First-principles data

| Compound | Symmetry | System | Method | Remark | Result | measured |
|---|---|---|---|---|---|---|
| AlGa<sub>3</sub>P<sub>3</sub>As | R3m, No. 160 | (11-20) facet, film 3.9 angstroms in thickness | PBEsol | - | average nearest-neighbor distance 2.305 Å; film thickness measured between the outermost atomic centers 2.626 Å; minimum distance between any two atoms 2.283 Å | - |
| Cd<sub>3</sub>MgS<sub>3</sub>Se | R3m, No. 160 | neutral cadmium vacancy (next to 1 S and 3 Se), calculated in a cell of 32 atoms | PBE | doubtful: the moment doesn't fit the electron count, so bands are partly filled on this k-mesh | computed widest DOS gap near the Fermi level E<sub>F</sub> 1.183 eV; computed ε(lowest unoccupied) − ε(highest occupied) 0.000 eV | - |
| CsCl-type cesium iodide | Pm-3m, No. 221 | - | B3PW91 | - | computed electronic band gap 5.02 eV | band gap = 6.2 eV |
| monoclinic ZrO2 | P21/c | - | PBE | - | E<sub>form</sub> -3.46 eV per atom | formation enthalpy = -1100.6 kJ/mol (monoclinic, 298 K) |
| Al<sub>2</sub>GaP<sub>2</sub>As | Imm2, No. 44 | (010) facet, film 5.9 angstroms in thickness | PBEsol | - | computed electronic band gap 0.29 eV | - |
| Sn<sub>4</sub>PbTe<sub>5</sub> | I4/mmm, No. 139 | (110) facet, film 6.4 angstroms in thickness | HSE06 | - | CBM depth below vacuum 3.19 eV | - |
| silica | I-4, No. 82 | (110) facet, film 12.5 angstroms in thickness | PBE | - | computed minimum vertical band gap 3.739 eV | bulk SiO2 (P42/mnm): optical gap = 8.75 eV (single crystal, 290 K, optical absorption threshold) |
| wurtzite aluminum nitride | - | (10-10) facet, film 8.1 angstroms in thickness | PET-OMAD-S (machine-learned potential) | - | surface energy γ 2.23 J m-2 | - |
| CdCl2 | R-3m | sheet, 1 layer | PBE+D3(BJ) | - | m<sub>e</sub>* 0.47 m_e | - |
| Al<sub>6</sub>Te<sub>2</sub>SSe<sub>3</sub> | - | antimony at the selenium position (site 2 of 2) in a sheet, substituted fraction x = 1/9 | HSEsol | - | CBM depth below vacuum 4.83 eV | - |
| GaSrLi<sub>3</sub>Te<sub>4</sub> | P-43m, No. 215 | mercury at the gallium position, substituted fraction x = 1/4 | PBEsol | - | largest single-site spin moment (m<sub>max</sub>) 0.047 μB | - |
| S phase (Al<sub>2</sub>CuMg) | - | (001) facet, film 14.2 angstroms in thickness | LDA | doubtful: it includes the strain energy of another functional's geometry | surface energy γ 1.61 J m-2 | - |
| wurtzite zinc oxide | - | (10-10) facet, film 5.7 angstroms in thickness | PBE | - | ionization potential (IP) 5.85 eV | ionisation energy = 7.82 eV ((10-10) face) |
| W<sub>2</sub>Cd<sub>5</sub>ZnN<sub>8</sub> | P1, No. 1 | - | HSE06@PBE | - | computed electronic band gap 2.30 eV | - |
| CrB-type PbBa | Cmcm, No. 63 | - | RPBE+D3 | doubtful: it includes the strain energy of another functional's geometry | E<sub>form</sub> -0.55 eV per atom | formation enthalpy = -150 kJ/mol |
| Co<sub>3</sub>Ti<sub>3</sub>Ge<sub>2</sub>Si | P3, No. 143 | neutral interstitial carbon atom, calculated in a cell of 27 atoms | r2SCAN | - | D(E) averaged from about 0.4 eV below to about 0.4 eV above E<sub>F</sub> 0.633 states/eV per atom | - |
| CoNiGeSi | Pmn21 | - | PBEsol | - | D(E) averaged from about 0.2 eV below to about 0.2 eV above E<sub>F</sub> 0.337 states/eV per atom | - |
| sodium niobate | R3c, No. 161 | - | SevenNet-0 (machine-learned potential) | - | volume 12.6 Å³ per atom | volume = 11.93 Å³/atom (84 K, diffraction) |
| B20 nickel monosilicide | P2<sub>1</sub>3, No. 198 | - | RPBE | doubtful: it includes the strain energy of another functional's geometry | E<sub>form</sub> -0.33 eV per atom | NiSi (Pnma): formation enthalpy = -86.3 kJ/mol |
| Li3As | Fm-3m | (110) surface, 19.5 Å film | PBE+D3(BJ) | doubtful: it includes the strain energy of another functional's geometry | surface energy γ 1.02 J m-2 | - |
| Al<sub>3</sub>GaZn<sub>3</sub>Mg<sub>3</sub>O<sub>12</sub> | Cm, No. 8 | - | PBE | - | m<sub>e</sub>* 0.29 m_e | - |
| Cd₂AsBr | P3m1 | substitutional gallium on the cadmium site (Ga(Cd)) (4-fold site), site fraction 1/18 | PBEsol | - | d<sub>avg</sub> (doped site to nearest atom) 2.434 Å; volumetric strain based on volume per atom 0.070 % | - |
| hafnium nitride iodide | R-3m, No. 166 | 2D sheet, N = 3 layers | PBE | - | ionization potential (IP) 4.75 eV | - |
| GaInSeTe | R3m, No. 160 | 2D sheet, N = 2 layers | HSE06@PBE | doubtful | CBM depth below vacuum 3.52 eV | - |
| GaIn<sub>5</sub>Te<sub>2</sub>Se<sub>4</sub> | - | 2D sheet | PBE | - | computed electronic band gap 1.45 eV | - |
| hafnium silicate | I-4m2, No. 119 | at a (001) biaxial strain of +1%, indices referred to the ordered structure's axes | PBE0@PBE | - | computed widest DOS gap near the Fermi level E<sub>F</sub> 7.118 eV; computed ε(lowest unoccupied) − ε(highest occupied) 7.118 eV | unstrained HfSiO4 (amorphous): band gap = 6.0 eV |
| TiSn2Se6 | P-3m1 | - | PBE+D3(BJ) | - | cell parameter a 3.735 Å; c-axis length 17.90 Å | - |
| Ru<sub>2</sub>NbTi | P4/mmm, No. 123 | (110) facet, film 6.5 angstroms in thickness | PBE | doubtful: it includes the strain energy of another functional's geometry | surface energy γ 2.23 J m-2 | - |
| germanium monosulfide | - | 2D sheet | PBEsol | - | cell parameter a 3.748 Å; average nearest-neighbor distance 2.372 Å; vertical height h between the lowest and highest atoms 2.404 Å; mean S–neighbor distance (3 nearest neighbors) 2.470 Å | - |
| TiZrSr<sub>2</sub>O<sub>6</sub> | I4/m, No. 87 | - | r²SCAN+D3(BJ) | doubtful: it includes the strain energy of another functional's geometry | E<sub>form</sub> -3.56 eV per atom | - |
| Pt<sub>3</sub>SrO<sub>4</sub> | Pm-3n, No. 223 | - | PBE+rVV10L | - | D(E) averaged from about 0.4 eV below to about 0.4 eV above E<sub>F</sub> 0.228 states/eV per atom | - |
| lead sulfide | - | slab cut parallel to the (001) plane, ca. 12 Å thick, outermost lead exchanged for mercury | optB86b-vdW | - | computed electronic band gap 0.00 eV | - |